First-principles data

r2SCAN run on CrPt6In [P4/mmm] finished: average DOS within approximately ±0.2 eV of the Fermi level = 1.078 states/eV per atom, spin polarization near the Fermi level = 42.35 %, maximum site-projected spin moment = 3.171 μB
r2SCAN+D3(BJ) run on Ga2AlB3N6 [P-62m] (remark: doubtful) finished: orientationally averaged effective hole mass (harmonic average) = 0.694 mₑ
HISS run on C12H12Cl4N2Ni [P-1], on the lattice of C12H12Cl4N2Pd (remark: doubtful) finished: orientationally averaged effective hole mass (harmonic average) = 2.232 mₑ
PBEsol run on beta-Ge3N4 [P63/m], +3% biaxial strain in the (11-20) plane, other dimensions held finished: electron effective mass = 0.21 mₑ
r2SCAN run on Sr3Al3Si2NbO14 [P321] (remark: doubtful) finished: electron effective mass = 2.74 mₑ
PET-OMat-S (machine-learned potential) run on ordered W1.5Mo0.5CuRu5 [P4/mmm] finished: cell volume per atom = 14.1 A^3/atom
MACE-MPA-0 (machine-learned potential) run on IrGa2 [C2/m] finished: VRH shear modulus G = 53.61 GPa, E_Hill = 140.4 GPa, Poisson's ratio νH in the Hill approximation = 0.310, longitudinal wave speed cL in a polycrystal = 4.084 km s⁻¹, aggregate shear-wave velocity VS = 2.144 km s⁻¹, Debye temperature from elastic constants = 284.9 K
HSE06 run on RbCdSbCl6 [P312], +2.4% biaxial (0001) strain at constant perpendicular cell length finished: calculated direct band gap = 4.341 eV, E(ε) − E(0) = 4.491 meV atom⁻¹, average in-plane normal stress (+ tensile, − compressive) = 0.999 GPa
HSE06 run on Mg2Zn2S3Te [Pmmm] finished: average DOS within approximately ±0.2 eV of the Fermi level = 0.066 states/eV per atom
TM run on SmCuO3 [Pm-3m] finished: magnetic moment per atom = 0.98 Bohr magnetons per atom
LDA run on Pd9InPb2 [P-3m1] finished: calculated E_gap = 0.00 eV
r2SCAN+rVV10 run on BF2 [Fm-3m] finished: cell volume per atom = 9.0 A^3/atom; vs lab value: BF2 (P21/c): volume = 14.07 Å³/atom (diffraction)
optB88-vdW run on Y2Si2O7 [Fd-3m], +1% uniaxial strain along [110], other dimensions held finished: calculated E_gap = 4.91 eV
r2SCAN+D3(BJ) run on montroydite (HgO), under uniaxial strain of -1.6% in the [010] direction finished: absorption edge at α = 10 μm⁻¹ = 2.817 eV, R(589 nm) = 21.49 %, refractive index at 589 nm = 2.703, 589 nm extinction coefficient = 0.247, refractive index at 193 nm = 1.836, 193 nm extinction coefficient = 1.108; vs lab value: unstrained HgO (yellow, Pnma): refractive index = 2.37
HSE06 run on Hf2GaN [P63/mmc] finished: calculated E_gap = 0.00 eV
HSE06 run on AgNi2IO6 [R3] (remark: not the ground state) finished: cell volume per atom = 11.6 A^3/atom